DFT results

Experimentally, Ag8Se6Sn (Pmn21) has an optical gap of 0.83 eV (β', 295 K, absorption edge). HSE06, corrected for spin-orbit coupling predicts that Ag8Se6Sn in Pmn2_1, #31 (remark: it relaxed far from the starting structure) has a calculated electronic band gap of 0.70 eV. Measurements on Tl2CdSnSe4 (I-42m) find a band gap of 1.39 eV (optical). rVV10 predicts that Tl2CdSnSe4 in I-42m has a calculated electronic band gap of 0.60 eV. When CuGaO2 (R-3m) is measured, the band gap is 2.55 eV (powder, optical absorption). PBE0 gives delafossite copper gallium oxide a calculated electronic band gap of 3.17 eV. When SrBi2O6 (P-31m) is measured, the optical gap is 2.0 eV (diffuse reflectance). QSGW with the vertex predicts that SrBi2O6 in P-31m (on the r2SCAN structure) has a calculated electronic band gap of 3.70 eV. PBE0 gives skutterudite rhodium triarsenide a calculated electronic band gap of 0.60 eV. HSE06 gives B3KO9Zn4 in P2/c, #13 (r²SCAN-relaxed geometry) a calculated electronic band gap of 4.74 eV. Experiment gives PdTe2 (P-3m1) a band gap of 0 eV (a metal, no gap). mTASK gives merenskyite (palladium ditelluride) (using the r2SCAN-rVV10 relaxed structure) a calculated electronic band gap of 0.00 eV. In experiments on Cd3As2 (I41/acd), the optical gap is 0.08 eV (5 K, infrared reflectivity). r2SCAN+D4 predicts that Cd3As2 in I41/acd has a calculated electronic band gap of 0.00 eV. In the lab, ZnCr2Se4 (Fd-3m) shows an optical gap of 1.3 eV (spinel, 298 K). HISS gives ZnCr2Se4 in Fd-3m (on the r2SCAN structure) a calculated electronic band gap of 1.59 eV. When Ag7PbP3S12 (monoclinic) is measured, the band gap is 2.09 eV. G₀W₀@r2SCAN predicts that Ag7PbP3S12 in P21/c (on the r2SCAN structure) has a calculated electronic band gap of 2.81 eV. BEEF-vdW predicts that Ba2GdInTe5 in Cmc2_1, #36 has a calculated electronic band gap of 0.70 eV. B3LYP gives tetragonal potassium dioxide a calculated electronic band gap of 2.45 eV.